First-principles data

According to rev-vdW-DF2, CoFCl (P2_1/m) (ferromagnetic alignment) has a volume of 15.8 Å³ per atom.
According to PBEsol, diiron silicide (Fe2Si) (P-62m) (under 6 GPa pressure) has a volume of 10.6 Å³ per atom.
At the PBEsol level, Fe3Ni (Cmmm) shows a volume of 10.9 Å³ per atom.
At the PET-MAD-S 1.6 (machine-learned potential) level, HfTaNbWSi2 (Cm) shows a volume of 16.1 Å³ per atom.
Experiment gives unstrained HgO (Imm2) a volume of 16.13 Å³/atom (diffraction). According to PET-OMat-S+D3(BJ) (machine-learned potential), mercury oxide (HgO) (P3_221) (+1.5% biaxial strain parallel to (10-10)) has a volume of 17.2 Å³ per atom.
According to r²SCAN, Mg2Au2Ga (Immm) has a volume of 18.7 Å³ per atom.
According to r2SCAN+rVV10, Bi3S4 (R-3m) has a volume of 26.2 Å³ per atom.
At the N12 level, barium zirconium sulfide (BaZrS3) (I4/mcm) shows a volume of 24.0 Å³ per atom.
At the PET-MAD-S 1.6 (machine-learned potential) level, Y2Cu2In (P4/mbm) ([110] axis strained uniaxially by +2.4%) shows a volume of 21.5 Å³ per atom.
According to r²SCAN, Hg2Cd6S7Se (P3m1) (+1% biaxial strain parallel to (11-20)) has a volume of 26.3 Å³ per atom.
Experimentally, unstrained In2Ge2O7 (C2/m) has a volume of 12.73 Å³/atom (300 K, diffraction). According to r²SCAN, monoclinic indium germanate (-3.6% biaxial strain parallel to (100)) has a volume of 12.5 Å³ per atom.
At the PET-OMat-S (machine-learned potential) level, SrPdFeAl5 (Imm2) shows a volume of 18.7 Å³ per atom.
According to PBEsol, FeSn5 (I4/mcm) has a volume of 23.1 Å³ per atom.
At the r²SCAN level, Ni2CoGaO6 (R3) shows a volume of 9.0 Å³ per atom.
According to HSE03, Cd2InVAs4 (I-4) (+1.5% biaxial strain parallel to (001)) has a volume of 26.7 Å³ per atom.
At the PBEsol level, Sn2SiSe3S (Cm) (Cm ordering, 39% unlike pairs) shows a volume of 27.9 Å³ per atom.
At the r2SCAN-L level, ordered Zn0.25Cd0.75S (I-42m) shows a volume of 24.0 Å³ per atom.
At the HSE06 level, Ag2HfTeO6 (R3) shows a volume of 14.1 Å³ per atom.
At the PET-OMat-S (machine-learned potential) level, PtNi3S6 (R-3) (R-3 ordering, 12% unlike pairs) shows a volume of 15.7 Å³ per atom.
According to HISS, MgZn3Se4 (P-43m) has a volume of 23.5 Å³ per atom.
Experimentally, Cu2HfTe3 (C2/m) has a volume of 24.42 Å³/atom (diffraction). At the HSE06 level, Cu2HfTe3 (Imm2) shows a volume of 29.2 Å³ per atom.
At the r²SCAN level, lanthanum polonide (LaPo) (Fm-3m) (remark: doubtful) shows a volume of 36.7 Å³ per atom.
According to r2SCAN+D3(BJ), PtPdSe3S (C2/m) (P-1 order with 46% unlike pairs) has a volume of 19.6 Å³ per atom.
According to PET-OMat-S (machine-learned potential), Hf2Ni3CuGa2 (P3m1) ([0001] axis strained uniaxially by -0.75%) has a volume of 14.6 Å³ per atom.